Task: estimate the r2SCAN result for PbSiF6 (R-3).
Answer: net magnetization 0.00 μ_B/atom

Q: What does r2SCAN give for CaAg4Ga2 (I4/mmm)?
A: The G is 20 GPa and the elastic modulus (E) is 56 GPa.

Q: What does PBEsol give for CoMn3Pr2Ge4 (P-4m2)?
A: The volume is 16.9 Å³ per atom.

Task: estimate the PBEsol against the same mixture result for Ni12Sc2P7 (P-6) (compare: mixture).
Answer: PBEsol energy relative to the mixture of competing phases -41 meV/atom

Measurements on CdAs2O6 (P-31m) find a volume of 10.91 Å³/atom (293 K, diffraction).
Task: estimate the r2SCAN result for CdAs2O6 (P-31m).
Answer: volume 11.1 Å³ per atom

Task: estimate the r2SCAN result for the VInO4 (011) surface (Cmcm).
Answer: ionization energy 7.91 eV

Q: What does r2SCAN give for V2Ba3O7 (I4/mmm)?
A: The K0 is 127 GPa.

Task: estimate the r2SCAN result for Mo3Ba4O10 (I4/mmm).
Answer: largest atomic magnetic moment 0.90 μ_B, saturation magnetic polarisation Js 0.00 T and abs(P(EF)) 0.00 %

Task: estimate the r2SCAN result for hexagonal MnNiGe (P63/mmc).
Answer: K0 138 GPa

Q: What does r2SCAN give for the Ga4Ti2Dy (101) surface (I4/mmm)?
A: The E_vac − EF is 4.48 eV.

Task: estimate the r2SCAN+rVV10 result for the GeTe2 (01-11) surface (P-3m1).
Answer: surface energy γ 0.35 J m⁻²

Task: estimate the r2SCAN result for CuAuSn (I4/mmm).
Answer: density 11.62 g/cm^3, decomposition energy (negative if stable) 24 meV/atom, cohesion energy 3.59 eV atom⁻¹ and density of states at the Fermi level 0.29 per eV per atom

Task: estimate the r2SCAN result for LaAg2Al3 (P6/mmm).
Answer: G 52 GPa and elastic modulus (E) 131 GPa

Task: estimate the r2SCAN result for the Ti7Al2O15 (001) surface (C2/m).
Answer: surface energy γ 1.02 J m⁻²

When Ta3Sb (Pm-3n) is measured, the volume is 18.24 Å³/atom (diffraction).
Task: estimate the r2SCAN result for A15 Ta3Sb.
Answer: volume 18.3 Å³ per atom

As measured, CaTe (Fm-3m) has a cohesive energy of 662 kJ/mol (heats of formation).
Task: estimate the AFQMC on cohesion (with the RPA's size correction) result for NaCl-type CaTe.
Answer: AFQMC cohesive energy 3.99 eV atom⁻¹ and relative correlation contribution to the cohesive energy 29 %